Simulation summary

MgPtGa3 (space group I4mm) by r²SCAN => cell parameter a 3.823 angstrom, length of lattice vector c 12.08 angstrom
MgBe2Zn2S5 (space group R3m) by HSE => cell parameter a 3.699 angstrom, length of lattice vector c 45.99 angstrom, density ρ 3.048 g/cm^3, average distance from each atom to its closest neighbor 2.219 angstrom, min. internuclear distance 2.085 angstrom
ramsdellite TiO2 (space group Pnma), Y substituting for Ti, 1 in 8 by HSE => cell parameter a 9.767 angstrom, cell parameter along the b axis 3.045 angstrom, length of lattice vector c 4.945 angstrom, average bond length at the dopant site (6 nearest neighbors) 2.213 angstrom, relative change in volume per atom 7.918 %
Rh2PtIn (space group P4/mmm) by r²SCAN => cell parameter a 4.024 angstrom, length of lattice vector c 3.815 angstrom
Sr2Au2Bi (space group Cmmm) by r²SCAN => cell parameter a 4.757 angstrom, cell parameter along the b axis 15.56 angstrom, length of lattice vector c 3.840 angstrom, density ρ 9.092 g/cm^3, average distance from each atom to its closest neighbor 3.054 angstrom, min. internuclear distance 2.803 angstrom
PH4Br (space group P4/nmm) by r²SCAN+D3(BJ) => cell parameter a 5.925 angstrom, length of lattice vector c 4.348 angstrom; vs observed: a = 6.042, c = 4.378 Å (tetragonal)
ordered HgS0.25Se0.75 (space group P3m1), substitutional P impurity at the S site (PS), 1 in 4 by r²SCAN => cell parameter a 4.311 angstrom, length of lattice vector c 14.26 angstrom, average bond length at the dopant site (4 nearest neighbors) 2.463 angstrom, relative change in volume per atom -0.482 %
InSiTe3 (space group P-31m), substitutional Bi impurity at the Te site (BiTe), 1 in 18 by r²SCAN+D3(BJ) => cell parameter a 7.095 angstrom, length of lattice vector c 7.165 angstrom, mean dopant–nearest-neighbour distance 2.653 angstrom, relative change in volume per atom -0.634 %
Nb4Al2CN (space group P-3m1), substitutional Sb impurity at the Nb site (SbNb) (next to 3 C), 6.25% Sb by r²SCAN => cell parameter a 3.046 angstrom, length of lattice vector c 14.41 angstrom, average bond length at the dopant site (3 nearest neighbors) 2.678 angstrom, relative change in volume per atom 1.769 %
Ca6Zn5Ga (space group C2/m), substitutional Cd impurity at the Zn site (CdZn) (site 2 of 3), 1 in 15 by r²SCAN => cell parameter a 5.142 angstrom, cell parameter along the b axis 15.44 angstrom, length of lattice vector c 7.418 angstrom, average bond length at the dopant site (8 nearest neighbors) 3.224 angstrom, relative change in volume per atom 0.820 %
ZrIBr2 (space group Cmcm) by r²SCAN+D3(BJ) => cell parameter a 11.82 angstrom, cell parameter along the b axis 7.257 angstrom, length of lattice vector c 6.309 angstrom
SrAu2ZnSn (space group I-4m2), substitutional Co impurity at the Zn site (CoZn), 1 in 5 by r²SCAN => cell parameter a 4.412 angstrom, length of lattice vector c 11.83 angstrom, average bond length at the dopant site (4 nearest neighbors) 2.815 angstrom, relative change in volume per atom -0.712 %
Sn5Ge5Si2 (space group Pm), Sb substituting for Ge (next to 2 Ge and 2 Sn), 1 in 10 by r²SCAN => cell parameter a 7.431 angstrom, cell parameter along the b axis 4.317 angstrom, length of lattice vector c 10.47 angstrom, average bond length at the dopant site (4 nearest neighbors) 2.799 angstrom, relative change in volume per atom 2.821 %
ordered Ga0.75Al0.25P0.5Sb0.5 (space group Pmm2), substitutional Hg impurity at the Ga site (HgGa) (site 2 of 3), 16.7% Hg by r²SCAN => cell parameter a 3.998 angstrom, cell parameter along the b axis 4.163 angstrom, length of lattice vector c 11.95 angstrom, average bond length at the dopant site (4 nearest neighbors) 2.671 angstrom, relative change in volume per atom 1.897 %
LaCu2Sb2 (space group Cmme), substitutional Pb impurity at the Sb site (PbSb) (5-fold site), 1 in 12 by GGA-PBEsol => cell parameter a 6.448 angstrom, cell parameter along the b axis 6.518 angstrom, length of lattice vector c 10.12 angstrom, average bond length at the dopant site (5 nearest neighbors) 2.670 angstrom, relative change in volume per atom 0.222 %
γ′-TiCo3, substitutional Bi impurity at the Ti site (BiTi), 1 in 8 by r²SCAN (remark: doubtful) => cell parameter a 3.619 angstrom, average bond length at the dopant site (12 nearest neighbors) 2.644 angstrom, relative change in volume per atom 2.767 %
Ba3SrNb2O9 (space group P-3m1), substitutional Sc impurity at the Nb site (ScNb), 1 in 4 by HSE => cell parameter a 5.916 angstrom, length of lattice vector c 7.851 angstrom, relative change in volume per atom 1.444 %
La5CoSn (space group P4/mmm), Au substituting for Co, 1 in 4 by r²SCAN => cell parameter a 5.046 angstrom, length of lattice vector c 8.297 angstrom, average bond length at the dopant site (8 nearest neighbors) 3.156 angstrom, relative change in volume per atom 2.107 %
BaSr2Zn4 (space group Immm) by r²SCAN => cell parameter a 4.482 angstrom, cell parameter along the b axis 4.606 angstrom, length of lattice vector c 20.39 angstrom, density ρ 4.529 g/cm^3, average distance from each atom to its closest neighbor 2.958 angstrom, min. internuclear distance 2.662 angstrom
Nb14WFe (space group P4/mmm) by r²SCAN => cell parameter a 6.501 angstrom, length of lattice vector c 6.546 angstrom
Ti2V2C3N (space group R-3m) by r²SCAN => cell parameter a 2.980 angstrom, length of lattice vector c 29.12 angstrom
cotunnite-type CaH2 (space group Pnma) by r²SCAN => cell parameter a 5.899 angstrom, cell parameter along the b axis 3.561 angstrom, length of lattice vector c 6.776 angstrom; vs observed: a = 5.97, b = 3.602, c = 6.834 Å (150 K, diffraction, on the paper's own axes)
Tl2ReBr6 (space group C2/m) by r²SCAN+rVV10 (remark: not the ground state) => cell parameter a 12.49 angstrom, cell parameter along the b axis 7.216 angstrom, length of lattice vector c 6.059 angstrom, density ρ 6.536 g/cm^3, average distance from each atom to its closest neighbor 2.697 angstrom, β angle of the conventional unit cell 90.58 °
triclinic CuWO4, substitutional Mn impurity at the Cu site (MnCu), 1 in 4 by r²SCAN (remark: not the ground state) => cell parameter a 4.688 angstrom, cell parameter along the b axis 4.890 angstrom, length of lattice vector c 5.820 angstrom, average bond length at the dopant site (4 nearest neighbors) 1.971 angstrom, relative change in volume per atom -0.614 %
RuO2 (space group P42/mnm), Co substituting for Ru, 25% Co by r²SCAN => cell parameter a 4.432 angstrom, length of lattice vector c 3.037 angstrom, average bond length at the dopant site (6 nearest neighbors) 1.905 angstrom, relative change in volume per atom -4.324 %
CsCuC2 (space group P42/mmc), N substituting for C, 1 in 16 by r²SCAN => cell parameter a 4.882 angstrom, length of lattice vector c 9.295 angstrom, mean dopant–nearest-neighbour distance 1.193 angstrom, relative change in volume per atom -1.043 %
ordered PbS0.625Se0.375 (space group Pm), substitutional Cl impurity at the S site (ClS) (site 2 of 5), 1 in 10 by r²SCAN => cell parameter a 7.412 angstrom, cell parameter along the b axis 4.304 angstrom, length of lattice vector c 14.22 angstrom, average bond length at the dopant site (6 nearest neighbors) 3.116 angstrom, relative change in volume per atom 0.922 %
ZrTiVN3 (space group P3m1) by r²SCAN => cell parameter a 3.065 angstrom, length of lattice vector c 7.430 angstrom
Tl3OAt (space group P63/mmc) by r²SCAN => cell parameter a 7.389 angstrom, length of lattice vector c 6.488 angstrom
Mo2CoNiSi2 (space group R3m) by r²SCAN => cell parameter a 3.871 angstrom, length of lattice vector c 19.54 angstrom, density ρ 7.183 g/cm^3, average distance from each atom to its closest neighbor 2.370 angstrom, min. internuclear distance 2.329 angstrom
TaPd5Al (space group P4/mmm), substitutional vanadium impurity at the Ta site, 1 in 4 by r²SCAN => cell parameter a 3.980 angstrom, length of lattice vector c 6.856 angstrom, average bond length at the dopant site (12 nearest neighbors) 2.781 angstrom, relative change in volume per atom -0.418 %
MgLaNS (space group Pmc21) by r²SCAN => cell parameter a 3.809 angstrom, cell parameter along the b axis 6.162 angstrom, length of lattice vector c 6.764 angstrom, density ρ 4.378 g/cm^3, average distance from each atom to its closest neighbor 2.248 angstrom, average nearest-neighbor distance around S (CN = 2) 2.455 angstrom